DFT results

At the HSE06+D3(BJ) level, Br1 Cl1 I1 Y1 (P-1) (-0.5% uniaxial strain along [010]) shows a theoretical min. direct gap of 3.543 eV.
When S2 W1 (P63/mmc) is measured, the smallest direct gap is 1.97 eV (roughly, as the A exciton's energy, at an unstated temperature, by spectroscopic ellipsometry, on exfoliated multilayer flakes). At the HSE06+D3 level, S2 W1 (P-6m2) shows a theoretical min. direct gap of 2.365 eV.
According to DD-r2SCANH, C14H14Cl2N2O4Pt (C2/c) (at 3 GPa) has a theoretical min. direct gap of 4.778 eV.
According to vdW-DF2, ZnCN2 (R-3m) (+2% uniaxial strain along [1-100], other dimensions held) has a theoretical min. direct gap of 2.960 eV.
According to HSE06, Ag2 Co2 Se6 Ti1 (P-31m) has a theoretical min. direct gap of 1.098 eV.
At the rMS-RPBEl level, Ge2 Si7 Sn3 (P3m1) (+1% biaxial strain in the (11-20) plane) shows a theoretical min. direct gap of 0.351 eV.
At the HSE06 level, Pb3GeO8 (P2) (-3% biaxial strain in the (001) plane) shows a theoretical min. direct gap of 0.754 eV.
According to r2SCAN, B1 Ga1 P2 (P3m1) (+1.6% biaxial strain in the (11-20) plane, other dimensions held) has a theoretical min. direct gap of 0.719 eV.
At the r2SCAN level, tetragonal CsSnBr3 (-1.5% biaxial strain in the (001) plane) shows a theoretical min. direct gap of 0.742 eV.
At the r2SCAN level, ordered Hf0.5Ti1.5SiC3 (P3m1) (+1.6% uniaxial strain along [11-20]) shows a theoretical min. direct gap of 1.059 eV.
At the r2SCAN0 level, Cu2 S2 Te1 Ti1 (Imm2) shows a theoretical min. direct gap of 2.030 eV.
According to HSE06+D3(BJ), C12H9NOS2 (P2_1/c) (at 1 GPa) has a theoretical min. direct gap of 3.464 eV and a direction-averaged hole mass mh (harmonic mean) of 1.580 m_e.
In the lab, unstrained RuSi (P213) shows a band gap of 0.31 eV (activated resistivity). At the HSE06 level, FeSi-type RuSi (+2.4% uniaxial strain along [110]) shows a theoretical min. direct gap of 0.825 eV, an E(ε) − E(0) of 7.560 meV per atom and an axial stress under uniaxial loading (tensile positive) of 7.759 GPa.
According to r2SCAN+rVV10, Na1 O2 Y1 (R-3m) has a theoretical min. direct gap of 5.255 eV.
At the LDA level, I1 Li4 N1 (P4/nmm) shows a theoretical min. direct gap of 0.415 eV.
Experimentally, unstrained CdP2 (P43212) has a band gap of 2.02 eV (single crystal, 293 K). According to HSE06, orthorhombic CdP2 (+2% biaxial strain in the (100) plane, other dimensions held) has a theoretical min. direct gap of 2.267 eV, a direction-averaged hole mass mh (harmonic mean) of 0.615 m_e, an E(ε) − E(0) of 6.974 meV per atom and a mean in-plane stress (negative in compression) of 2.530 GPa.
At the HSE06+D3(BJ) level, ZrTiS3Se (Cm) shows a theoretical min. direct gap of 0.712 eV.
According to LDA, ordered In0.5Ga0.25Al0.25As (I-42m) (remark: doubtful: the gap is so narrow that the bands may be crossed or inverted) has a theoretical min. direct gap of 0.091 eV.
At the r2SCAN level, ordered Hf0.25Zr0.25Ti0.5O2 (Cm) (-2.4% biaxial strain in the (001) plane) shows a theoretical min. direct gap of 3.467 eV.
According to r2SCAN+D3(BJ), Br2 La2 Si1 (P-3m1) has a theoretical min. direct gap of 0.556 eV.
According to r2SCANh, Ca2Lu3ScO8 (Cm) has a theoretical min. direct gap of 4.511 eV.
At the HSE06 level, Bi2 Mo1 O6 (Aea2) shows a theoretical min. direct gap of 3.127 eV.
As measured, GaP0.5As0.5 (alloy, F-43m) has a smallest direct gap of 2.04 eV (polycrystal, 1e+17 carriers per cm³, 300 K, electroreflectance). According to GLLB-SC, CuPt-ordered Ga2PAs (R3m) (at 1 GPa) has a theoretical min. direct gap of 1.888 eV.
According to HSE06+D3, C14H16Cl2N2O6 (P-1) (at 1 GPa) has a theoretical min. direct gap of 2.531 eV.